{"formula": "TiSiN₂O", "sg": "P2₁", "case": "+4.5% biaxial strain parallel to (001)", "xc": "DFT (r2SCAN)", "V/N [Å³ per atom]": 15}
{"formula": "cubic SrTiO₃", "xc": "vdW-DF", "V/N [Å³ per atom]": 13, "experiment": "volume 11.91 Å³/atom (diffraction)"}
{"formula": "ordered Ta₀.₅Nb₀.₅Co₃", "sg": "P4/mmm", "case": "+1.2% biaxial strain parallel to (100)", "xc": "DFT (LDA)", "V/N [Å³ per atom]": 11}
{"formula": "CaZnGeBi₂", "sg": "P6̄m2", "xc": "rev-vdW-DF2", "V/N [Å³ per atom]": 30}
{"formula": "Ti", "sg": "P6/mmm", "case": "at 12 GPa", "xc": "spline MEAM (force field)", "V/N [Å³ per atom]": 16, "experiment": "Ti (P63/mmc) at ambient pressure: volume 17.66 Å³/atom (diffraction)"}
{"formula": "SnGeSi2O8", "sg": "P3m1", "xc": "MACE-MPA-0 (machine-learned potential)", "V/N [Å³ per atom]": 21}
{"formula": "zinc-blende InP", "sg": "F4̄3m", "xc": "DFT (PBE)", "V/N [Å³ per atom]": 27, "experiment": "volume 25.03 Å³/atom (diffraction)"}
{"formula": "zinc-blende GeC", "case": "-2% biaxial strain parallel to (001)", "xc": "MACE-MPA-0 (machine-learned potential)", "V/N [Å³ per atom]": 12}
{"formula": "ordered Si₀.₅Ge₀.₅", "sg": "Pmma", "xc": "GFN1-xTB (tight binding)", "V/N [Å³ per atom]": 23}
{"formula": "CoNiO2", "sg": "P2/m", "case": "-2% biaxial strain in the (010) plane", "xc": "CHGNet 0.3.0 (machine-learned potential)", "V/N [Å³ per atom]": 9}
{"formula": "GdTiSb₃", "sg": "Pbcm", "xc": "PBE+U", "V/N [Å³ per atom]": 25}
{"formula": "ZrV₄C₃", "sg": "P6₃/mmc", "case": "pressure: 5 GPa", "xc": "DFT (LDA)", "V/N [Å³ per atom]": 11}
{"formula": "CdIn2Te4", "sg": "Ama2", "xc": "DFT (PBE)", "V/N [Å³ per atom]": 37, "experiment": "CdIn2Te4 (I-4): volume 34.10 Å³/atom (diffraction)"}
{"formula": "KEuPt₂As₂", "sg": "P3̄m1", "xc": "PET-OMat-S (machine-learned potential)", "V/N [Å³ per atom]": 25}
{"formula": "Pt3CoNi8", "sg": "Pmmm", "xc": "EAM (force field)", "V/N [Å³ per atom]": 11}
{"formula": "Al₂NP", "sg": "Pmn2₁", "xc": "PET-OMat-S (machine-learned potential)", "V/N [Å³ per atom]": 15}
{"formula": "ordered Cd₀.₅Zn₀.₅S", "sg": "P3m1", "xc": "PET-OMAD-S (machine-learned potential)", "V/N [Å³ per atom]": 22}
{"formula": "Sr₃TiCr₂O₉", "sg": "P3̄m1", "xc": "PBE+U", "V/N [Å³ per atom]": 12}
{"formula": "WSSe", "sg": "P3m1", "xc": "DFT (LDA)", "V/N [Å³ per atom]": 18}
{"formula": "ordered Al₀.₈In₀.₂N", "sg": "Immm", "xc": "DFT (PBEsol)", "V/N [Å³ per atom]": 9}
{"formula": "PbMg₂N₂", "sg": "P3̄m1", "xc": "PBE+D3(BJ)", "V/N [Å³ per atom]": 14}
{"formula": "3R-CuInO₂", "xc": "SevenNet-l3i5 (machine-learned potential)", "V/N [Å³ per atom]": 14, "experiment": "volume 13.60 Å³/atom (diffraction)"}
{"formula": "ordered LiI₀.₇₅Cl₀.₂₅", "sg": "Pm3̄m", "xc": "PET-MAD-S 1.6+D3(BJ) (machine-learned potential)", "V/N [Å³ per atom]": 24}
{"formula": "InAl5N6", "sg": "R32", "xc": "MACE-MPA-0+D3(BJ) (machine-learned potential)", "V/N [Å³ per atom]": 11}
{"formula": "Hf₂SiRuN₄", "sg": "Pmmm", "xc": "DFT (PBE)", "V/N [Å³ per atom]": 11}
{"formula": "ordered Hf₀.₅Zr₀.₅Se₂", "sg": "Cmmm", "xc": "DFT (r2SCAN)", "V/N [Å³ per atom]": 26}
{"formula": "Li₃NbS₄", "sg": "P4̄3m", "xc": "PET-OMat-S (machine-learned potential)", "V/N [Å³ per atom]": 28}
{"formula": "PbTiS₃", "sg": "R3m", "xc": "rev-vdW-DF2", "V/N [Å³ per atom]": 22}
{"formula": "MgZn5O6", "sg": "P-3m1", "case": "-3% uniaxial strain along [11-20]", "xc": "PET-OMAD-S (machine-learned potential)", "V/N [Å³ per atom]": 10}
{"formula": "PtNiAl₃", "sg": "P3m1", "case": "+1% biaxial strain parallel to (0001)", "xc": "DFT (PBE)", "V/N [Å³ per atom]": 15}
{"formula": "Y₂Sc₃N₅", "sg": "R3̄m", "xc": "PET-OMat-S (machine-learned potential)", "V/N [Å³ per atom]": 13}
{"formula": "HfCoNiSi₂", "sg": "I4̄m2", "case": "uniaxial strain ε = -0.5% along [110]", "xc": "PET-OMat-S (machine-learned potential)", "V/N [Å³ per atom]": 13}